Computed values

[PBE0@PBE] lanthanum yttrium oxide (No. 11): theoretical minimum direct band gap = 6.705 eV
[DFT (PBE)] 4H-tin(IV) sulfide, nanosheet, 1 layer: theoretical minimum direct band gap = 1.857 eV [experiment: bulk SnS2 (CdI2 type, P-3m1): smallest direct gap = 2.88 eV (single crystal, forbidden direct transitions, optical absorption)]
[HSE06 hybrid DFT] BiSbSe3 (No. 160), nanosheet, 3 layers: theoretical minimum direct band gap = 0.562 eV
[HSE06@PBE] rubidium gold bromide (RbAuBr3) (No. 12), (010) slab, 7.5 Å film: theoretical minimum direct band gap = 2.200 eV
[HSE06@PBE] B-tantalum(V) oxide, (001) slab, 5.4 Å film: theoretical minimum direct band gap = 4.564 eV [experiment: bulk Ta2O5 (Amm2): band gap = 4.0 eV (powder, diffuse reflectance)]
[r2SCAN0] zinc blende aluminium phosphide (No. 216), (110) slab, 15.5 Å film: theoretical minimum direct band gap = 3.253 eV [experiment: bulk AlP (F-43m): smallest direct gap = 3.62 eV]
[rev-vdW-DF2] tin lead oxide (SnPb3O4) (No. 107), nanosheet, 2 layers: theoretical minimum direct band gap = 1.533 eV
[PBE+D3(BJ)] wurtzite ZnSe (P63mc): theoretical minimum direct band gap = 1.458 eV [experiment: band gap = 2.8 eV (wurtzite, 300 K, direct)]
[HSE06 hybrid DFT] In3P2Sb (No. 44), (100) slab, 8.6 Å film: theoretical minimum direct band gap = 1.881 eV
[DFT (PBE)] magnesium zinc oxide (MgZnO2) (No. 156), (11-20) slab, 4.9 Å film: theoretical minimum direct band gap = 2.181 eV [experiment: MgZnO2 (alloy, P63mc): band gap = 4.5 eV (film)]
[r2SCAN+rVV10] lanthanum yttrium oxide (LaY3O6) (No. 156), (11-20) slab, 3.7 Å film: theoretical minimum direct band gap = 3.351 eV
[DFT (PBE)] zinc blende SiSn: theoretical minimum direct band gap = 0.394 eV
[PBE0@PBE] Cs2GeF6 (Fm-3m), (110) surface, 6.5 Å film: theoretical minimum direct band gap = 8.990 eV
[rVV10] Mo2S3Se (No. 8), nanosheet, 2 layers: theoretical minimum direct band gap = 1.320 eV
[HSEsol] SiGe (P-3m1), (11-20) surface, 5.9 Å film, hydrogen-capped: theoretical minimum direct band gap = 2.960 eV
[PBEsol+D3(BJ)+U] brucite-type H2ZnO2, nanosheet, 3 layers: theoretical minimum direct band gap = 2.815 eV
[GLLB-SC] WMoTe4 (Pmma), sheet, 3 layers: theoretical minimum direct band gap = 1.310 eV
[HSEsol] O1-nickel dioxide (No. 164), nanosheet, 4 layers: theoretical minimum direct band gap = 2.592 eV
[HSE06@PBE] 3R-molybdenum(IV) sulfide, nanosheet, 2 layers: theoretical minimum direct band gap = 2.359 eV
[DFT (PBE)] Bi2Sb2Te5Se (No. 8), (010) slab, 6.4 Å film: theoretical minimum direct band gap = 0.589 eV
[HSEsol] 4H-germanium, (0001) slab, 6.6 Å film, hydrogen-capped: theoretical minimum direct band gap = 1.407 eV
[PBE+D3(BJ)] Sb4Se3Te3 (No. 6): theoretical minimum direct band gap = 0.483 eV
[HSEsol] galena (lead sulphide) (No. 225), (001) slab, 6.0 Å film: theoretical minimum direct band gap = 2.237 eV [experiment: bulk PbS (rocksalt, Fm-3m): smallest direct gap = 0.41 eV (300 K, direct)]
[DFT (PBEsol)] Cd2AsCl (R3m), (11-20) surface, 4.4 Å film: theoretical minimum direct band gap = 2.214 eV
[HSE06 hybrid DFT] ScNbN2Br2 (No. 25): theoretical minimum direct band gap = 1.780 eV
[r2SCAN+D3(BJ)] PAsO4 (No. 62), nanosheet, 1 layer: theoretical minimum direct band gap = 4.977 eV
[PBE0@PBE] clinopyroxene magnesium metagermanate (No. 15), (001) slab, 10.2 Å film: theoretical minimum direct band gap = 5.238 eV [experiment: bulk MgGeO3 (Pbca): optical gap = 5.68 eV (polycrystal, 295 K, diffuse reflectance)]
[DFT (PBE)] CuGaSSe (No. 9): theoretical minimum direct band gap = 0.566 eV [experiment: CuGaSSe (I-42d): band gap = 2.08 eV (experimental value quoted from Samanta)]
[PBE0@PBE] MgCdZn2Te4 (Cm): theoretical minimum direct band gap = 2.783 eV
[HSE06@PBE] lithium zinc phosphide, slab cut parallel to the (110) plane, about 8 Å thick, with Ag for the outermost Li: theoretical minimum direct band gap = 1.178 eV
[DFT-LDA] hafnium trisulfide (No. 11): theoretical minimum direct band gap = 0.891 eV [experiment: HfS3 (monoclinic ZrSe3-type, P21/m): smallest direct gap = 2.3 eV (nanostructure, UV-vis-NIR absorption)]
[PBE0@PBE] periclase (magnesia), (110) slab, 8.9 Å film: theoretical minimum direct band gap = 4.393 eV [experiment: bulk MgO (Fm-3m): band gap = 8.0 eV (probably optical gap)]